First-principles data

Task: estimate the PET-OMAD-S (machine-learned potential) result for IrPt2Al2 in P-3m1, trigonal.
Answer: elastic constant C44 69.60 GPa, Poisson's ratio (Hill average) 0.322, longitudinal speed of sound in a polycrystal 4.588 km/s, transverse speed of sound in a polycrystal 2.349 km/s and elastic Debye temperature 317.6 K

Task: estimate the PBEsol result for Sb3O4Br in P4/mmm (remark: doubtful: two programs disagree under PBEsol).
Answer: lowest optical phonon at the zone centre (negative if imaginary) 53.41 cm⁻¹

Task: estimate the MACE-MPA-0 (machine-learned potential) result for Mg4SSeTe2 in R3m, rhombohedral.
Answer: bulk modulus 46 GPa

Q: What does PBEsol give for Ag2PbTiS2Se2 in C2, monoclinic (fixed Ag2PbSnS2Se2 cell) (remark: doubtful: the gap is so narrow that the bands may be crossed or inverted)?
A: The theoretical smallest direct gap is 0.178 eV.

Task: estimate the r2SCAN result for ScZrN in P3m1, trigonal.
Answer: volume 16.3 Å³ per atom

Q: What does r2SCAN give for AgCuMnSiTe4 in I-4, tetragonal?
A: The largest spin moment on one atom is 4.516 μB.

Q: What does PET-OMat-S+D3(BJ) (machine-learned potential) give for Sr6ZrO8 in Fm-3m, cubic (pressure: 4 GPa)?
A: The volume is 16.7 Å³ per atom.

Task: estimate the PBEsol result for RuIn2 in Fddd, orthorhombic (remark: without LO-TO splitting).
Answer: highest zone-center phonon frequency 226 cm⁻¹

Task: estimate the MS2 result for Y2CBr2 in R-3m, rhombohedral (remark: doubtful: it includes the strain energy of another functional's geometry).
Answer: formation energy -1.48 eV per atom

Q: What does SevenNet-l3i5 (machine-learned potential) give for silver lanthanum molybdate in I-4, tetragonal ((001) plane strained biaxially by -1.5%)?
A: The energy relative to the unstrained cell is 2.378 meV/atom and the mean in-plane stress, positive in tension is -1.806 GPa.

Task: estimate the HSE06 result for W4Mo in P-1, triclinic.
Answer: volume 15.7 Å³ per atom

Task: estimate the r2SCAN result for Ca2LaN2 in C2/m.
Answer: density of states within about 0.4 eV of the Fermi level 0.172 states/eV per atom

Task: estimate the PBEsol result for Ti2SiSn in I-4m2 (on the lattice of Ti2AlSn).
Answer: resistivity times mean free path, ρλ (in the basal plane) 13.55 10⁻¹⁶ Ω m² and resistivity times mean free path, ρλ (along c) 11.93 10⁻¹⁶ Ω m²

Task: estimate the PET-MAD-S 1.6 (machine-learned potential) result for Rh2ZnGa in P4/mmm, tetragonal.
Answer: lowest optical phonon at the zone centre (negative if imaginary) 120.7 cm⁻¹

Task: estimate the LDA result for Li4HF3 in Pm-3m, cubic.
Answer: formation energy -2.61 eV per atom

Q: What does rVV10 give for orpiment (arsenic(III) sulfide)?
A: The volume is 24.0 Å³ per atom.
Experimentally, it has a volume of 23.38 Å³/atom (diffraction).